{"compound": "Mn₃Fe₂SiO₈", "space_group": "R3m", "method": "r2SCAN+U", "density [g/cm³]": 4.75}
{"compound": "ordered Sr₃.₅Ca₄.₅Ni", "space_group": "P-6m2", "method": "r²SCAN", "volume [Å³/atom]": 43.6}
{"compound": "KFe2F6", "space_group": "Imma", "method": "r2SCAN+U", "formation energy [eV/atom]": -2.71}
{"compound": "K₂MnO₂", "space_group": "Immm", "method": "r²SCAN", "formation energy [eV/atom]": -1.58}
{"compound": "CaMn₃O₆", "space_group": "R3", "method": "r²SCAN", "volume [Å³/atom]": 10.7, "measured": "CaMn3O6 (P21/c): volume 10.85 Å³/atom (diffraction)"}
{"compound": "ZrBiSb", "space_group": "Pnma", "method": "r²SCAN", "density [g/cm³]": 9.17, "energy above competing phases [meV/atom]": 63, "cohesive energy [eV/atom]": 3.99, "states at Fermi level [per eV per atom]": 0.21}
{"compound": "LuO(OH)", "space_group": "P-42₁m", "method": "HSE", "formation energy [eV/atom]": -2.71}
{"compound": "KAl₂F₇", "space_group": "I4/mmm", "method": "r²SCAN", "net magnetic moment [μB/atom]": 0.00}